{"formula": "monoclinic O4TiV", "sg": "#14", "xc": "TPSS", "total magnetic moment per atom [μ_B/atom]": 0.17}
{"formula": "Mn2SeTe", "sg": "P-6m2", "case": "+0.5% biaxial strain in the (11-20) plane", "xc": "LDA", "total magnetic moment per atom [μ_B/atom]": 0.00}
{"formula": "hexagonal Se2Te2VW", "sg": "#187", "xc": "PBE", "total magnetic moment per atom [μ_B/atom]": 0.13}
{"formula": "rhombohedral AsCoNaO4", "sg": "#148", "xc": "PBE+U", "total magnetic moment per atom [μ_B/atom]": 0.43}
{"formula": "La2ScFeO6", "sg": "P4/mmm", "xc": "LDA", "total magnetic moment per atom [μ_B/atom]": 0.22}
{"formula": "CdCu3SnSiO8", "sg": "R3m", "xc": "r²SCAN", "total magnetic moment per atom [μ_B/atom]": 0.21}
{"formula": "monoclinic MnTe2Zn", "sg": "#8", "case": "+1.5% biaxial strain in the (010) plane", "xc": "HSE06", "total magnetic moment per atom [μ_B/atom]": 0.00}
{"formula": "tetragonal CaO6PbRu2", "sg": "#121", "case": "on the lattice of SrPbRu2O6", "xc": "r²SCAN", "total magnetic moment per atom [μ_B/atom]": 0.40}
{"formula": "monoclinic Li4Mn3Nb3O16Te2", "sg": "#8", "xc": "PBE", "remark": "not the ground state", "total magnetic moment per atom [μ_B/atom]": 0.50}
{"formula": "CoFe2O4", "sg": "Fd-3m", "case": "at 5 GPa", "xc": "PBE", "total magnetic moment per atom [μ_B/atom]": 0.44, "measured": "CoFe2O4 (spinel, Fd-3m) at ambient pressure: saturation moment per atom 0.529 μB (0 K)"}
{"formula": "tetragonal FeMnNi6", "sg": "#123", "xc": "LDA", "total magnetic moment per atom [μ_B/atom]": 1.15}
{"formula": "L10 CoPt", "xc": "LDA", "total magnetic moment per atom [μ_B/atom]": 1.09, "measured": "net moment 1.2 μB/atom"}
{"formula": "bcc nickel", "xc": "PBEsol", "total magnetic moment per atom [μ_B/atom]": 0.50, "measured": "Ni (bcc, Im-3m): saturation moment per atom 0.52 μB (film under 3.5 nm thick on GaAs(001))"}
{"formula": "cubic CoRe2Si", "sg": "#216", "xc": "HSE03", "total magnetic moment per atom [μ_B/atom]": 0.54}
{"formula": "SrV2Hg2", "sg": "C2/m", "xc": "PBE", "total magnetic moment per atom [μ_B/atom]": 0.04}
{"formula": "rhombohedral CoMn2NiSb2", "sg": "#160", "case": "at 6 GPa", "xc": "PBE", "total magnetic moment per atom [μ_B/atom]": 1.17}
{"formula": "orthorhombic AlEu2Pd5Si4", "sg": "#47", "xc": "PBE+U", "total magnetic moment per atom [μ_B/atom]": 1.18}
{"formula": "MgCu3O4", "sg": "P-43m", "case": "at 4 GPa", "xc": "MS2", "total magnetic moment per atom [μ_B/atom]": 0.37}
{"formula": "tetragonal ClDyO4Y2", "sg": "#123", "xc": "PBE", "total magnetic moment per atom [μ_B/atom]": 0.62}
{"formula": "TiTaO4", "sg": "P-4m2", "xc": "PBE", "total magnetic moment per atom [μ_B/atom]": 0.15}
{"formula": "PbRuO3", "sg": "Pm-3m", "case": "on the lattice of BaRuO3", "xc": "PBEsol", "remark": "doubtful", "total magnetic moment per atom [μ_B/atom]": 0.29}
{"formula": "cubic Co3Nb", "sg": "#221", "case": "on the lattice of NbIr3", "xc": "PBEsol", "total magnetic moment per atom [μ_B/atom]": 0.45, "measured": "unstrained Co3Nb (C15, Fd-3m): saturation moment per atom 0.128 μB"}
{"formula": "orthorhombic Co2NiPd", "sg": "#65", "xc": "PW91", "total magnetic moment per atom [μ_B/atom]": 1.13}
{"formula": "tetragonal B2Fe5P", "sg": "#140", "case": "+3% biaxial strain in the (001) plane", "xc": "rev-vdW-DF2", "total magnetic moment per atom [μ_B/atom]": 1.00, "measured": "unstrained B2Fe5P (tetragonal, I4/mcm): saturation moment per atom 1.08 μB (extrapolated to 0 K)"}